Ni6AlSn (space group P4/mmm) by r²SCAN -> K0 192 GPa
SrRhZn3 (space group P4/nmm) by r²SCAN -> K0 62 GPa
SrBi7Ti6O24 (space group P1) by r²SCAN -> K0 88 GPa
SrFe3Ge2 (space group #194) by r²SCAN -> K0 81 GPa
rock salt CrN (space group #225) by r²SCAN -> K0 268 GPa; vs measured: bulk modulus = 257 GPa (powder, 300 K, synchrotron X-ray diffraction in a large-volume press)
Y2MnIr3 (space group #166) by r²SCAN -> K0 170 GPa
CsTaB2O6 (space group #31) by r²SCAN -> K0 90 GPa
HfNiCuIn (space group #216) by r²SCAN -> K0 150 GPa
Pb3Ga3Ge2SbO14 (space group #150) by r²SCAN -> K0 98 GPa
Li2In2Te3Se (space group #5) by r2SCAN+rVV10 -> K0 30 GPa
MgRh3Al2 (space group P4/mmm) by r²SCAN -> K0 177 GPa
YFeNi (space group #74) by r²SCAN -> K0 103 GPa